A neutral Rh-on-W antisite (Rh_W) in WRh₇ intermetallic (space group Fm3̄m) (in the rhodium-rich limit, using a cell of 32 atoms) was studied in r²SCAN, where its formation energy equals -0.06 eV. Within HSE, the (0001) face of CrRh₂ intermetallic (space group P6₃/mmc) (19.1 Å slab) is found to have a density of states within about 0.2 eV of the Fermi level of 0.558 states/eV per atom. A Hf dopant on an In site (Hf_In) in AgInSiSe₄ (space group I4̄) (1 in every 5 substituted) was studied in mBJ, where its net spin moment of the cell equals 1 μB and its largest spin moment on one atom equals 0.531 μB. Within HISS, Nb₄V₂Mo₃ intermetallic (space group P3̄m1) is found to have a calculated band gap of 0.00 eV. TiNiO3 (space group R3c) was studied in WC (remark: not the ground state; doubtful: it includes the strain energy of another functional's geometry), where its formation energy equals -2.23 eV per atom. In experiments on TiNiO3 (R-3), the formation enthalpy is -1202 kJ/mol (298 K, Kubaschewski's thermochemical tables). A neutral Ga vacancy defect (Vac_Ga) in zincblende gallium mononitride (space group F4̄3m) (supercell size: 32 atoms) was studied in GGA-PBEsol, where its net spin moment of the cell equals 3 μB and its largest spin moment on one atom equals 0.449 μB. The (112̄0) face of CsNaHgF₆ (cesium sodium mercury fluoride) (space group P312) (8.9 Å slab) was studied in r²SCAN (remark: doubtful: it includes the strain energy of another functional's geometry), where its surface energy equals 0.27 J/m². The (110) face of SrAgBi intermetallic (space group F4̄3m) (7.5 Å slab) was studied in GGA-PBEsol, where its electron affinity equals 3.48 eV. Within GGA-PBEsol, Ba3Ag2Sn2 (space group C2/m) is found to have a formation energy of -0.49 eV per atom. Within rev-vdW-DF2, Ge4Se3Te (space group P21/m) is found to have a formation energy of -0.18 eV per atom. The (010) face of TlNi₃O₆ (thallium nickel oxide) (space group C2/m) (8.4 Å slab) was studied in r²SCAN+rVV10, where its net magnetic moment equals 0.10 μB per atom. A vanadium dopant on a Ta site in ditantalum pentoxide (space group Pmmn) (6.25% V-doped) was studied in HSE, where its lattice constant a equals 3.820 Å, its lattice constant b equals 12.92 Å, its lattice constant c equals 3.875 Å, its mean distance from the doped site to its 6 nearest neighbours equals 1.917 Å and its change in volume per atom equals -0.777 %.